Simulation summary

When MgSn(BO3)2 (R-3) is measured, the volume is 9.55 Å³/atom (diffraction). With DFT-r2SCAN, we obtain for MgSn(BO3)2 [R-3, no. 148] an average volume per atom of 9.6 A^3/atom.
Calculations on fergusonite YNbO4 [C2/c, no. 15] with DFT-HSE06 yield a net magnetization of 0.00 μB per atom.
Calculations on SrCu2O4 [Cmmm] with DFT-r2SCAN yield a heat of formation of -1.45 eV per atom.
Calculations on Lu3IrSiTe2 [R3m, no. 160] with DFT-r2SCAN yield a transport spin polarization (negative if minority spins dominate) of 0.0 %, a minimum plasma energy ħω_p over all directions of 1.16 eV, a plasma frequency maximized over polarization directions of 3.38 eV, a resistivity–MFP product of 27.8 10⁻¹⁶ Ω m², a best-axis ρλ product of 19.6 10⁻¹⁶ Ω m² and a highest ρλ among the transport axes of 161.3 10⁻¹⁶ Ω m².
Calculations on Sb3S4Cl [C2/m, no. 12] with r2SCAN+rVV10 yield a theoretical density of 4.73 g/cc, a signed distance to the hull of all other phases (positive above) of 65 meV per atom and an E_coh of 3.14 eV per atom.
Calculations on BaPtPH [P213, no. 198] with DFT-HSE06 yield a theoretical bandgap energy of 1.21 eV.
With DFT-r2SCAN, we obtain for ordered Hg0.5Zn0.5Se2C2N2 [I-4, no. 82] a theoretical density of 3.66 g/cc, a signed distance to the hull of all other phases (positive above) of 345 meV per atom and an E_coh of 4.22 eV per atom.
In the lab, V2C (P-3m1) shows a density of 5.75 g/cm³ (Mo2C type, x-ray). Calculations on V2C [P-3m1, no. 164] with DFT-r2SCAN yield a theoretical density of 5.86 g/cc, a signed distance to the hull of all other phases (positive above) of 12 meV per atom, an E_coh of 6.21 eV per atom and a D(EF) of 0.35 per eV per atom.
With DFT-r2SCAN, we obtain for TaCuB4 [Amm2] an average volume per atom of 9.6 A^3/atom.
With r2SCAN+rVV10, we obtain for Na3PO4 [Cmcm, no. 63] a min. optical phonon freq. (Γ point) of 16 cm^-1 and a highest phonon frequency at Γ with the non-analytical term correction of 1103 cm^-1.
Calculations on LiBaBr3 [Cmcm, no. 63] with r2SCAN+rVV10 (remark: without LO-TO splitting) yield an ω_max(Γ) of 322 cm^-1.
Calculations on PtGeTe [Pca21] with r2SCAN+D4 yield a conduction-band density of states effective mass of 0.78 m_e, a minimum CB to CB+1 separation ΔE_min around the CBM of 0.18 eV, an electron effective mass in the lightest direction of 0.38 m_e, an electron effective mass in the heaviest direction of 0.78 m_e, a splitting between the lowest and next conduction bands at the conduction band minimum of 0.43 eV and a DOS effective mass md* for holes of 0.70 m_e.
Calculations on PdTeO3 [C2/m] with r2SCAN+rVV10 yield a net magnetization of 0.00 μB per atom.
With r2SCAN, by a search for non-collinear orders, we obtain for WMnP2 [P63/mmc, no. 194] a net magnetic moment (non-collinear calculation) of 0.00 μB per formula unit.
With DFT-r2SCAN, we obtain for LuPdGa2 [Cmcm, no. 63] a solar absorptance of a flat surface of 42 %, a plasmonic quality factor −ε1/ε2 at 633 nm of 0.15, a reflectance at 633 nm of 55 %, a luminous transmittance in daylight (10 nm film) of 25 %, a polarised reflectance contrast ΔR at 633 nm of 19 points and an average interband ε2 from 800 to 2500 nm of 28.1.
With DFT-HSE06, we obtain for TlNbWO6 [R3m, no. 160] a theoretical smallest direct band-gap energy Eg,dir of 2.10 eV.
Calculations on SrIn2P2 [P63/mmc, no. 194] with r2SCAN+rVV10 yield a largest principal effective mass of holes of 0.61 m_e, a splitting between the top two valence bands at the VBM of 1.09 eV, a minimum CB to CB+1 separation ΔE_min around the CBM of 0.66 eV, a minimum VB1–VB2 splitting over states near the VBM of 0.98 eV, a larger of the average electron and hole effective masses of 0.19 m_e and a contrast between the preferred directions of electrons and holes of 5.1.
With Boltzmann equation in PET-MAD, on a structure that the potential relaxed and DFT didn't, we obtain for ThSi2As4 [Cccm] (temperature: 300, grain: 50) a coherence (tunnelling) conductivity normalised to total κL at room temperature (BTE, MLIP force constants) of 2 %, a τ_4ph⁻¹/τ_tot⁻¹ for heat-carrying phonons at room temperature (machine-learned potential, Boltzmann equation) of 3 %, a cutoff MFP giving half of the total lattice thermal conductivity at room temperature by the BTE with a machine-learned force field of 74.4 nm and an orientationally averaged lattice thermal conductivity κ_lat with grain-boundary scattering (d = 50 nm, T = 300 K, ML potential, BTE) of 2.39 W/(m·K).
With r2SCAN+rVV10, we obtain for Cs2TiN2 [Ibam, no. 72] a min. optical phonon freq. (Γ point) of 32 cm^-1 and a highest phonon frequency at Γ with the non-analytical term correction of 690 cm^-1.
Calculations on CaMgAl [Imma, no. 74] with r2SCAN, from the optical spectrum yield a plasma frequency of the Drude term of 5.26 eV.
Calculations on Zr5Si3C [P63/mcm, no. 193] with PBEsol, Reuss's bound at 300 K yield a PBEsol-calculated K_Reuss at room temperature of 145.8 GPa.
With r2SCAN, averaged at 300 K, we obtain for NaCrTe2 [P-3m1, no. 164] a direction-averaged hole mass of 0.84 m_e.
With DFT-r2SCAN, we obtain for KSeO2F [Pc, no. 7] a net magnetization of 0.00 μB per atom.
With an independent-particle absorption spectrum (r2SCAN, shifted to HSE06's gap), we obtain for BaSrCaSeO6 [F-43m, no. 216] a birefringence (λ = 589 nm) of 0.000, a refractive index n (λ = 589 nm) of 1.91 and a theoretical energy of the absorption threshold above the fundamental gap of 0.80 eV.